DFT results

Al6Ga2PAs7 [Cm] was studied in revPBE, where its ΔHf equals -0.47 eV atom⁻¹.
orthorhombic Ge2SnSiO8 [Pmmm] was studied in PBEsol, where its ΔHf equals -1.95 eV atom⁻¹.
Within r2SCAN, trigonal CdHgZnSe3 [P3m1] (remark: doubtful: it includes the strain energy of another functional's geometry) is found to have a ΔHf of -0.58 eV atom⁻¹.
MgYTl [P-62m] was studied in LDA (remark: doubtful: it includes the strain energy of another functional's geometry), where its ΔHf equals -0.43 eV atom⁻¹.
Within LDA, rhombohedral Sn2Si3C4Ge [R3m] (remark: doubtful: it includes the strain energy of another functional's geometry) is found to have a ΔHf of 0.49 eV atom⁻¹.
Within r2SCAN, zircon-type hafnium(IV) silicate is found to have a ΔHf of -3.45 eV atom⁻¹. In the lab, HfSiO4 (I41/amd) shows a formation enthalpy of -2050.6 kJ/mol (hafnon (zircon structure), 298 K, drop solution calorimetry).
Within PBE, alpha-yttrium trialuminide (remark: doubtful: it includes the strain energy of another functional's geometry) is found to have a ΔHf of -0.44 eV atom⁻¹. Experiment gives it a formation enthalpy of -186 kJ/mol (give or take 0.019, at 298 K, by high-temperature Calvet calorimetry).
Within PBE, monoclinic Ag2CuSn [P2_1/m] (remark: doubtful: it includes the strain energy of another functional's geometry) is found to have a ΔHf of 0.05 eV atom⁻¹.
chalcopyrite CuInSe2 [I-42d] was studied in revPBE+D3 (remark: doubtful: it includes the strain energy of another functional's geometry), where its ΔHf equals -0.49 eV atom⁻¹. In experiments on CuInSe2 (I-42d), the formation enthalpy is -200 kJ/mol.
Within r2SCAN, cubic PbCl2 (plumbous chloride) [Fm-3m] (remark: doubtful: it includes the strain energy of another functional's geometry) is found to have a ΔHf of -1.38 eV atom⁻¹. When PbCl2 (C23, Pnma) is measured, the formation enthalpy is -359.1 kJ/mol (298 K).
hexagonal GaAs (gallium monoarsenide) [P6_3/mmc] was studied in PBE, where its ΔHf equals -0.01 eV atom⁻¹. Experiment gives GaAs (F-43m) a formation enthalpy of -17 kcal/mol (298 K).
Within MACE-MPA-0+D3(BJ) (machine-learned potential), trigonal SnO2 (tin(IV) oxide) [P3_121] is found to have a ΔHf of -1.53 eV atom⁻¹. Measurements on SnO2 (rutile, P42/mnm) find a formation enthalpy of -138.8 kcal/mol, or -2.006 eV/atom.
orthorhombic WMo [Cmme] was studied in PET-OMat-S (machine-learned potential), where its ΔHf equals 0.00 eV atom⁻¹.
rhombohedral PbHgSe2 [R3m] was studied in PBEsol+D3 (remark: doubtful: it includes the strain energy of another functional's geometry), where its ΔHf equals -0.14 eV atom⁻¹.
Within SCAN, SnAu2Ag4In5 [Cm] (remark: doubtful: it includes the strain energy of another functional's geometry) is found to have a ΔHf of -0.04 eV atom⁻¹.
orthorhombic GeSe2 (germanium(IV) selenide) [Fdd2] was studied in r2SCAN (remark: doubtful: it includes the strain energy of another functional's geometry), where its ΔHf equals -0.30 eV atom⁻¹. Experiment gives GeSe2 (phase not stated) a formation enthalpy of -90 kJ/mol (298 K).